Simulation summary

| formula | symmetry | system | functional | remark | atomic volume [Å3/atom] | experimental value |
|---|---|---|---|---|---|---|
| PdCo2 | Immm, No. 71 | - | vdW-DF2 | doubtful: it relaxed to a cell whose proportions differ from the given one's by over 8% | 14 | - |
| Ni4SiGe3 | Pm, No. 6 | - | PBEsol | - | 13 | - |
| B1 CdTe | - | - | r²SCAN | - | 28 | CdTe (F-43m): volume = 34.01 Å³/atom (diffraction) |
| hexagonal GaN | - | -0.75% biaxial strain in the (0001) plane | PBE | - | 12 | unstrained GaN (P63mc): volume = 11.52 Å³/atom (diffraction) |
| TaWO4 | Cmmm, No. 65 | - | PBE | - | 12 | - |
| Sr2TiNbO6 | P4/mmm, No. 123 | - | BLYP | - | 13 | - |
| LiLu4AlSe8 | F-43m, No. 216 | - | PET-MAD-S 1.6 (machine-learned potential) | - | 26 | - |
| SnGe3 | P6_3mc, No. 186 | +1.5% uniaxial strain along [0001] | r²SCAN | - | 26 | - |